{"formula": "Ca3F22Ti4", "sg": "P2, no. 3", "xc": "r²SCAN+U", "volume [Å³ per atom]": 16.5}
{"formula": "GdZrTc4", "sg": "P-3m1", "xc": "r²SCAN", "volume [Å³ per atom]": 17.7}
{"formula": "CoCl2", "sg": "Pa-3", "xc": "r²SCAN+rVV10", "volume [Å³ per atom]": 18.2, "measured": "CoCl2 (R-3m): volume 21.09 Å³/atom (diffraction)"}
{"formula": "BaCsF3", "sg": "R-3, no. 148", "xc": "r²SCAN", "volume [Å³ per atom]": 26.2}
{"formula": "TlCdI3", "sg": "R3c", "xc": "r²SCAN+rVV10", "volume [Å³ per atom]": 38.7}
{"formula": "CsTiBr4", "sg": "Cmcm", "xc": "r²SCAN+rVV10", "volume [Å³ per atom]": 34.1}
{"formula": "Lu2Hf2O7", "sg": "P1", "case": "no spin", "xc": "r²SCAN", "volume [Å³ per atom]": 12.3}
{"formula": "AlMnSi", "sg": "Fdd2, no. 43", "xc": "GGA-PBE", "volume [Å³ per atom]": 12.2}
{"formula": "Fe5Li2S8", "sg": "P1, no. 1", "xc": "r²SCAN", "volume [Å³ per atom]": 20.4}
{"formula": "LaRh2Zn3", "sg": "P6/mmm, no. 191", "xc": "r²SCAN", "volume [Å³ per atom]": 17.4}
{"formula": "AgHgI5Mn", "sg": "P2_1, no. 4", "xc": "r²SCAN+rVV10", "volume [Å³ per atom]": 35.5}
{"formula": "FeIrO6Pr2", "sg": "P2_1/c, no. 14", "xc": "r²SCAN", "volume [Å³ per atom]": 12.3}
{"formula": "GdHSe2", "sg": "Cmc21", "xc": "r²SCAN+rVV10", "volume [Å³ per atom]": 26.7}
{"formula": "KNaSi8", "sg": "Pm", "xc": "r²SCAN+rVV10", "volume [Å³ per atom]": 21.1}
{"formula": "B2Ir3La", "sg": "P6/mmm, no. 191", "xc": "GGA-PBEsol", "volume [Å³ per atom]": 13.7, "measured": "volume 13.82 Å³/atom (diffraction)"}
{"formula": "Ca2ClO3Ru", "sg": "Pmc2_1, no. 26", "xc": "r²SCAN+rVV10", "volume [Å³ per atom]": 14.1}
{"formula": "SiTaTc2", "sg": "Fm-3m, no. 225", "xc": "r²SCAN", "volume [Å³ per atom]": 14.4}
{"formula": "Cs3SbTe4", "sg": "I-43m, no. 217", "xc": "r²SCAN", "volume [Å³ per atom]": 49.3}
{"formula": "NiBe3", "sg": "P4/mmm", "xc": "r²SCAN", "volume [Å³ per atom]": 8.4}
{"formula": "Li4Mg3Hg2", "sg": "C2/m", "xc": "r²SCAN", "volume [Å³ per atom]": 18.6}
{"formula": "BrCl3O4Si3", "sg": "C2, no. 5", "xc": "PBE0", "volume [Å³ per atom]": 29.2}
{"formula": "BiKO4Pd2", "sg": "P4/mmm, no. 123", "xc": "HSE06", "volume [Å³ per atom]": 14.6}
{"formula": "MgSO3", "sg": "R-3", "xc": "vdW-DF3-opt2", "volume [Å³ per atom]": 12.3}
{"formula": "HfS4V2", "sg": "P2/m, no. 10", "xc": "r²SCAN", "volume [Å³ per atom]": 18.3}
{"formula": "rutile-type BeF2", "sg": "P4_2/mnm, no. 136", "xc": "HSE06", "volume [Å³ per atom]": 7.7, "measured": "BeF2 (P6222): volume 12.43 Å³/atom (diffraction)"}
{"formula": "NaPSSn", "sg": "I2_12_12_1, no. 24", "xc": "r²SCAN+rVV10", "volume [Å³ per atom]": 25.9}
{"formula": "Cl3N3S3", "sg": "P2_1/m, no. 11", "xc": "r²SCAN+rVV10", "volume [Å³ per atom]": 20.1}
{"formula": "CuH5Li3", "sg": "P4/mbm, no. 127", "xc": "r²SCAN", "volume [Å³ per atom]": 8.4}
{"formula": "Au4I3Cl", "sg": "Pmm2", "xc": "rev-vdW-DF2", "volume [Å³ per atom]": 31.0}
{"formula": "Cu2PbS2", "sg": "I4/mmm, no. 139", "xc": "r²SCAN", "volume [Å³ per atom]": 17.9}
{"formula": "CaFe2O5Sr", "sg": "Pmc2_1, no. 26", "xc": "r²SCAN", "volume [Å³ per atom]": 12.9}
{"formula": "ClI2PS", "sg": "Pnma, no. 62", "xc": "r²SCAN+D4", "volume [Å³ per atom]": 36.2}